| formula | symmetry | system | theory | remark | result | measured |
|---|---|---|---|---|---|---|
| AuC2Cr4Ge | P-6m2 | - | HSE06 | - | electronic DOS in a window of about ±0.2 eV centered on the Fermi energy 0.546 states/eV per atom | - |
| hexagonal InO3Y | P63cm | W at the In position, 1-in-6 replacement | SCAN0 | doubtful | computed largest gap near EF 1.876 eV | undoped InO3Y (P63cm): band gap 3.8 eV (powder, diffuse reflectance edge) |
| w-BN | P63mc | Ni at the B position, 1-in-36 replacement | BEEF-vdW | - | total spin moment per cell 3.001 μB; highest spin moment of any atom 1.631 μB | - |
| InIr4Ti3 | P4/mmm | Pb at the In position, 1-in-4 replacement | PET-OMat-S (machine-learned potential) | - | substitution energy E_sub 1.39 eV | - |